Simulation summary

| Compound | Space group | Theory | Remark | Average volume per atom [Å3/atom] | experimental value |
|---|---|---|---|---|---|
| monoclinic Ca2N3Nb | C2/c | MS1 | - | 15.6 | - |
| monoclinic MoPtSe6V | Cm | rVV10 | - | 21.2 | - |
| Sc8MnFeCu6 | Fmmm | PET-OMat-S (machine-learned potential) | - | 16.9 | - |
| monoclinic AuSe3SrY | P21/m | GGA-PBEsol | - | 25.0 | - |
| tetragonal AlGaHf | P4/nmm | DFT-LDA | - | 16.6 | - |
| Mg8PdAu2 | Immm | GGA-PBEsol | - | 18.9 | - |
| rhombohedral KRbS3Sn2 | R-3m | r2SCAN meta-GGA | - | 35.2 | - |
| orthorhombic Cu4HgSe4Sn2Te4Zn | Amm2 | r2SCAN meta-GGA | - | 26.7 | - |
| trigonal trisodium bismuthide | P-3c1 | GGA-PBEsol | - | 30.5 | - |
| CoNi4Ag3 | Cmmm | GGA-PBEsol | - | 12.7 | - |
| monoclinic Al2Ca2F2GeO8Si | C2 | r2SCAN meta-GGA | - | 11.1 | - |
| monoclinic Bi2CuS4 | C2/m | MACE-MPA-0 (machine-learned potential) | - | 23.2 | - |
| PtPd6Cd | P4/mmm | MACE-MPA-0 (machine-learned potential) | - | 15.9 | - |
| cubic HfLiPbRh | F-43m | GGA-PBEsol | - | 16.8 | - |
| orthorhombic MoO8Tl2W | Immm | r2SCAN meta-GGA | - | 13.2 | - |
| SrMg2As2 | P-3m1 | HSE06 hybrid DFT | - | 25.0 | - |
| CaPt2Ga2 | I4/mmm | r2SCAN meta-GGA | - | 19.0 | - |
| MnCo2Al | Fm-3m | GGA-PBEsol | - | 11.1 | - |
| tetragonal B3CNi8 | P422 | GGA-PBEsol | - | 8.4 | - |
| cubic AlNi2Ti | Fm-3m | SevenNet-0 (machine-learned potential) | - | 12.8 | - |
| orthorhombic GeHf2NbSi2Zr3 | Amm2 | r2SCAN meta-GGA | - | 19.1 | - |
| Au8Sn2SiGeSb4 | C2/m | PET-OMAD-S (machine-learned potential) | doubtful: it relaxed to a cell whose proportions differ from the given one's by over 8% | 21.3 | - |
| tellurobismuthite (dibismuth tritelluride) | - | SevenNet-0+D3(BJ) (machine-learned potential) | - | 33.5 | volume 33.95 Å³/atom (diffraction) |
| tetragonal Au3Ti2 | P4/nmm | MACE-MPA-0 (machine-learned potential) | - | 17.1 | - |
| tetragonal indium orthoniobate | I41/a | BEEF-vdW | - | 12.1 | InNbO4 (P2/c): volume 11.96 Å³/atom (diffraction) |
| tetragonal Ge3Ni2Sc | I4/mmm | PET-OMat-S (machine-learned potential) | - | 15.8 | - |
| NaFeF3 | Pnma | r2SCAN meta-GGA | - | 12.0 | NaFeF3 (Cmcm): volume 11.95 Å³/atom (300 K, diffraction) |
| tetragonal AlCaPt2Si | P4/nmm | r2SCAN meta-GGA | - | 17.9 | - |
| monoclinic InO4Ru | P2/c | HSE06 hybrid DFT | not the ground state | 11.6 | - |
| tetragonal AgGa2LiS4 | I-4 | rSCAN | - | 20.9 | - |
| monoclinic In4NbO16Ta3 | C2 | MACE-MPA-0 (machine-learned potential) | - | 12.6 | - |
| Hf6CN2 | P-31m | GGA-PBEsol | - | 15.4 | - |